Computed values

wurtzite SiC, +2.25% shear strain between [1-100] and [0001] by DFT-PBE => calculated minimum vertical band gap 3.949 eV; vs lab value: unstrained SiC (cubic, F-43m): smallest direct gap = 6.0 eV (300 K)
Mo2 O11 V2 in R-3m, No. 166, -1% uniaxial strain along [0001] by PBE+D3(BJ) => a-axis length 5.436 Å, lattice constant c 24.59 Å, density 3.719 g/cc, average nearest-neighbor distance 1.773 Å, d_min(V–first shell) 1.805 Å, longest V–neighbour distance in the first coordination sphere 1.927 Å
Ag1 Co1 Cu2 in P-6m2, No. 187, on the lattice of AgCu2Al by RPBE => net magnetization 0.43 Bohr magnetons per atom
beta-FeB in Pnma, +1% biaxial strain in the (001) plane by MACE-MPA-0 (machine-learned potential) => elastic strain energy 2.229 meV per atom, mean in-plane stress (negative in compression) 4.462 GPa
Pt3Se4Te2 in P3m1 by DFT (LDA) => volume 20.6 Å³ per atom
Mn3 Sn2 Ti3 in P-6m2, No. 187 by DFT-PBEsol (remark: doubtful) => net magnetization 0.66 Bohr magnetons per atom
Ti2Ta in P3m1 by DFT-PBEsol => E_form 0.08 eV atom⁻¹
GdTiGe in I4/mmm, -3% biaxial strain in the (001) plane by DFT-PBEsol => volume 19.9 Å³ per atom; vs lab value: unstrained GdTiGe (I4/mmm): volume = 21.17 Å³/atom (diffraction)
Fe1 Pt9 in P-6m2, No. 187 by PET-OMat-S (machine-learned potential) => G_H 39.96 GPa, Hill Young's modulus E_H 113.2 GPa, single-crystal elastic constant C11 303.3 GPa, single-crystal elastic constant C12 202.5 GPa, single-crystal elastic constant C13 185.7 GPa, single-crystal elastic constant C33 296.4 GPa
Hf1 N8 Si5 in I-4, No. 82 by GLLB-SC => electron effective mass m* 0.48 mₑ
WSiC2 in R3m, +1.5% uniaxial strain along [0001] by PET-OMAD-S (machine-learned potential) => volume 11.6 Å³ per atom
Al3 Ba3 La1 O12 Ta1 in Amm2, No. 38 by PW91 => mean density of states in a window of roughly ±0.4 eV centred on E_F 0.274 states/eV per atom